β-Ti3Au (space group Pm-3n) by revTPSS → lattice parameter a 5.056 Å [experimental value: a = 5.096 Å (diffraction)]
Mn₃Sn (space group P6₃/mmc) by AM05 → spin magnetic moment μ_S on the manganese atom 1.81 μB [experimental value: ordered moment 2.54 μB (single crystal, for Mn, single-crystal neutron diffraction at 300 K)]
LaCuOS (lanthanum copper oxysulfide) (space group P4/nmm), geometry optimized with r2SCAN by HSE → calculated lowest direct bandgap 2.89 eV [experimental value: band gap 3.1 eV (ZrCuSiAs type)]
O'3-NaNiO2 (space group C2/m) by PBE+D3 → compression modulus 120 GPa [experimental value: bulk modulus 119.6 GPa (monoclinic Jahn-Teller distorted layered, 290 K, high-pressure neutron powder diffraction)]
kamiokite (Fe₂Mo₃O₈) by r²SCAN → total magnetic moment per atom 0.01 μB per atom
Tl₄CdI₆ (space group P4/mnc) by PBE0 → volume 39.9 A^3/atom [experimental value: volume 37.16 Å³/atom (293 K, diffraction)]
NdAlO3 (space group R-3c), on the r2SCAN+D4 structure by r²SCAN (remark: of the electrons alone, at long wavelengths) → n 2.06, optical anisotropy Δn 0.0276
NaBaP₃O₉ (space group P2₁2₁2₁) by r2SCANh → volume 14.0 A^3/atom [experimental value: volume 14.02 Å³/atom (diffraction)]